DFT results

We ran r2SCAN on MoN2 [P63/mmc] and found that its shear modulus μ is 217 GPa, its Young's modulus E is 539 GPa, its Poisson's ratio is 0.24, its ρ is 7.27 g cm⁻³, its bulk modulus −V(∂P/∂V) is 337 GPa and its universal anisotropy index A^U is 0.37. In the lab, MoN2 (3-layer polytype, R3m) shows a bulk modulus of 77 GPa (powder, 300 K, synchrotron XRD in diamond-anvil cell).
We ran r2SCAN on the Y-Co-Ga compound Y4CoGa12 [No. 229] and found that its ΔEf is -0.57 eV per atom.
We ran r²SCAN+rVV10 on F5 Sb1 [No. 15] and found that its pressure derivative of the band gap is -25.7 meV/GPa, its calculated band-gap deformation potential dE_g/d ln V is 0.49 eV, its calculated direct band gap deformation potential ∂Eg,dir/∂ln V is 0.57 eV and its bulk modulus −V(∂P/∂V) is 19.0 GPa.
When ordered Zr0.5Ti0.5C [No. 166] is calculated with r2SCAN, the average Bader volume of Zr is 11.1 Å3, the average Bader volume of Ti is 8.2 Å3 and the average Bader volume of C is 13.6 Å3.
When PuP2H8Cl6 [Fm-3m] is calculated with r²SCAN+rVV10, the per-atom electron population of the occupied Pu(6d) states is 2.2, the per-atom electron population of the occupied Pu(5f) states is 5.0, the occupied Pu 5f band centre relative to the VBM is -0.93 eV, the per-atom electron population of the occupied P(3p) states is 3.1, the occupied P 3p band centre relative to the VBM is -6.05 eV and the per-atom electron population of the occupied H(1s) states is 0.7.
We ran r2SCAN on the Cr-Mn-Co compound CrMn2Co [No. 123] (remark: metallic, and in good metals electrons carry most of the heat) and found that its Pugh's ratio B/G is 1.23, its longitudinal sound velocity is 5.85 km s⁻¹, its transverse elastic wave velocity vt is 3.65 km s⁻¹, its Debye velocity is 4.03 km s⁻¹, its Debye temperature (ΘD) is 515 K and its lower limit of lattice thermal conductivity is 1.4 W/m-K.
We ran r2SCAN on Bi2 O6 Te1 [No. 14] and found that its electron effective mass is 1.30 m0.
When the Ti-Ir-Ga compound TiIrGa5 [No. 123] is calculated with r2SCAN, the total DOS at the Fermi energy calculated with SOC is 0.40 per eV per atom.
We ran r²SCAN+rVV10 on C10H10MnN8O6 [No. 2] and found that its electron effective mass is 2.30 m0.
When the Ba-Ca-Mg compound Ba4CaMg3 [No. 47] is calculated with r2SCAN, the CIE 1976 lightness is 75, the CIELAB a* (+ red, − green) is 0.00, the color parameter b* is 1 and the metric chroma C*ab is 1.
We ran r2SCAN on the Ti-V-Ru-Al compound TiVRuAl [No. 216] and found that its imaginary part of the interband dielectric function at 0.5 eV is 23, its imaginary part of the interband dielectric function at 0.75 eV is 9.3, its imaginary part of the interband dielectric function at 1 eV is 9.3, its imaginary part of the interband dielectric function at 1.25 eV is 9.7, its imaginary part of the interband dielectric function at 1.5 eV is 15 and its imaginary part of the interband dielectric function at 2 eV is 19.
When AuBe5-type ZrNi5 [No. 216] is calculated with r2SCAN, the shear modulus μ is 97.6 GPa, the Young's modulus E is 251 GPa, the Poisson's ratio is 0.29, the ρ is 8.70 g cm⁻³, the bulk modulus −V(∂P/∂V) is 197 GPa and the universal anisotropy index A^U is 0.05. Experiment gives ZrNi5 (F-43m) a Young's modulus of 250.2 GPa (polycrystal, film, nanoindentation).
When CrCmO4Cl [C2/m] is calculated with r2SCAN, the EFG Vzz (Cr) is 3.24 ×10²¹ V/m², the electric field gradient asymmetry η at the chromium nucleus is 0.41, the Cr quadrupolar coupling constant CQ (absolute value) is 11.8 MHz, the highest nuclear quadrupole resonance frequency of chromium is 6.04 MHz, the EFG Vzz (Cl) is 4.14 ×10²¹ V/m² and the electric field gradient asymmetry η at the chlorine nucleus is 0.37.
When Ba2CrTaO6 (barium chromium tantalum oxide) [No. 225] is calculated with r²SCAN+U shifted to the HSE06 gap, the direct absorption edge (α = 10 μm⁻¹) is 5.09 eV, the α_direct at λ = 589 nm is 0.00 per μm and the ideal solar conversion efficiency of a 0.5 micron thick PV cell without phonon-assisted absorption is 0.0 %.
When Ag9Zn2In [P4/mmm] is calculated with r2SCAN, the Drude plasma frequency is 7.72 eV, the rms electron group velocity at EF is 11.9 ×10⁵ m/s, the figure of merit ρ0λ is 10.2 ×10⁻¹⁶ Ω m², the minimum plasma energy ħω_p is 7.30 eV, the largest intraband plasma frequency is 7.93 eV and the product of resistivity and electron mean free path along the most favourable axis is 9.70 ×10⁻¹⁶ Ω m².
We ran r²SCAN+U+rVV10 on Ni3O(OH)4 [P-3m1] and found that its density of states effective mass for electrons is 0.39 m0, its conduction band effective density of states Nc at room temperature is 6.2e+18 cm^-3, its energy separation to the next conduction band of the same spin is 0.16 eV, its mh* is 3.0 m0, its DOS effective mass m*_DOS (holes) is 4.3 m0 and its NV (300 K) is 2.3e+20 cm^-3.
We ran r2SCAN on CaMg2MnS4 (calcium magnesium manganese sulfide) [No. 139] and found that its energy above the ground-state hull is 61 meV per atom, its E_coh is 4.24 eV per atom and its ρ is 2.97 g cm⁻³.
We ran r²SCAN+rVV10 on Hf3 S2 Te4 [No. 156] and found that its average Hf Bader charge is 1.94 e, its average Te Bader charge is -0.86 e and its average S Bader charge is -1.18 e.
We ran r2SCAN on Cu2 F1 S1 [No. 74] and found that its shear modulus μ is 17.6 GPa, its Young's modulus E is 47.4 GPa, its Poisson's ratio is 0.35, its ρ is 5.33 g cm⁻³, its bulk modulus −V(∂P/∂V) is 24.6 GPa and its universal anisotropy index A^U is 6.8.
When SmPt2Ge2 (samarium platinum germanide) [No. 129] is calculated with r2SCAN, the absorption cross section per particle volume (C_abs/V) for a small sphere immersed in water, 400 to 700 nm is 21 μm²/μm³ and the absorption cross section per particle volume (C_abs/V) for a small sphere immersed in water, 700 to 1350 nm is 6.4 μm²/μm³.
When K2HfCl6 (potassium hafnium chloride) [No. 14] is calculated with r²SCAN+rVV10, the me* (⊥ ab) is 3.0 m0, the effective electron mass in the b direction is 4.1 m0 and the a-axis electron effective mass is 4.4 m0.
We ran r²SCAN+rVV10 on LiBaNpTe3 (lithium barium neptunium telluride) [No. 63] and found that its ΔEf is -1.59 eV per atom.
We ran r2SCAN on the Fe-Ni-Sn compound Fe2Ni9Sn [No. 123] and found that its incompressibility is 200 GPa.
We ran r2SCAN on V2Se3 (vanadium selenide) [No. 1] and found that its per-atom electron population of the occupied V(3d) states is 3.7, its occupied V 3d band centre relative to the VBM is -1.75 eV, its per-atom electron population of the occupied Se(4p) states is 4.6 and its occupied Se 4p band centre relative to the VBM is -3.10 eV.